Calculations on Ta2VSiC4 (space group P3m1, No. 156) with hybrid DFT (HSE06) yield a ΔE_f of 0.02 eV/atom.
With rVV10, we obtain for Sc2CrMn2Fe (space group C2/m, No. 12) (remark: doubtful: it includes the strain energy of another functional's geometry) a ΔE_f of -0.08 eV/atom.
With DFT (PBEsol), we obtain for Ti5Cu (space group Cmmm) a ΔE_f of 0.02 eV/atom.
Calculations on Li2Mg2AlGaO6 (space group C2) with optB86b-vdW (remark: doubtful: it includes the strain energy of another functional's geometry) yield a ΔE_f of -2.67 eV/atom.
Calculations on Al5P2As2Sb (space group R3m) with DFT (r2SCAN) yield a ΔE_f of -0.56 eV/atom.
With PET-OMat-S (machine-learned potential), we obtain for Y3Ru2Ga (space group P4/mmm, No. 123) a ΔE_f of -0.44 eV/atom.
Calculations on TaAsO (space group P21/c, No. 14) with DFT-LDA (remark: doubtful: it includes the strain energy of another functional's geometry) yield a ΔE_f of -1.45 eV/atom.
With hybrid DFT (HSE06), we obtain for sodium antimony disulfide (NaSbS2) (space group R3m, No. 160) a ΔE_f of -0.62 eV/atom.
Calculations on RhPb2 (space group Fm-3m, No. 225) with PET-OMAD-S (machine-learned potential) yield a ΔE_f of -0.02 eV/atom.
With DFT (PBEsol), we obtain for YFeSi (space group P4/nmm, No. 129) a ΔE_f of -0.72 eV/atom.
With DFT (r2SCAN), we obtain for TiTaNbRu3 (space group P3m1, No. 156) a ΔE_f of -0.47 eV/atom.
Calculations on SnHg2ZnTe4 (space group P-4m2, No. 115) with r2SCAN+rVV10+SOC yield a ΔE_f of -0.16 eV/atom.
With SCAN, we obtain for Al2PAs (space group R3m, No. 160) a ΔE_f of -0.68 eV/atom.
With DFT-LDA, we obtain for Ge2Bi2STe4 (space group R3m, No. 160) a ΔE_f of -0.13 eV/atom.
Calculations on Ba3Fe2S6 (space group I4/mmm) with optB88-vdW (remark: not the ground state; doubtful: it includes the strain energy of another functional's geometry) yield a ΔE_f of -1.49 eV/atom.
Calculations on YAlIn2F8 (space group P-1, No. 2) with DFT (PBEsol) yield a ΔE_f of -3.08 eV/atom.
Calculations on CrRh2 (space group Immm, No. 71) with MACE-MPA-0 (machine-learned potential) (remark: not the ground state) yield a ΔE_f of -0.05 eV/atom.
With optB88-vdW, we obtain for Cs4Ag2PAs (space group Amm2) a ΔE_f of -0.45 eV/atom.
With DFT (r2SCAN), we obtain for Cs2S (space group Fm-3m) a ΔE_f of -1.23 eV/atom. When Cs2S (Pnma) is measured, the formation enthalpy is -359.8 kJ/mol (298.15 K, National Bureau of Standards evaluated thermochemical table).
Calculations on Zn3Ga3Te2SeI3 (space group P31m, No. 157) with MS-PBEl (remark: doubtful: it includes the strain energy of another functional's geometry) yield a ΔE_f of -0.35 eV/atom.
Calculations on ZrVC (space group C2/m, No. 12) with DFT (PBEsol) yield a ΔE_f of -0.55 eV/atom.
With hybrid DFT (HSE06), we obtain for Ti3ReCo2 (space group P4/mmm, No. 123) a ΔE_f of -0.28 eV/atom.
Calculations on Al3BN2P2 (space group P-4m2, No. 115) with DFT (PBEsol) yield a ΔE_f of -0.79 eV/atom.
With DFT (r2SCAN), we obtain for HfTiIr2 (space group Imma, No. 74) a ΔE_f of -0.95 eV/atom.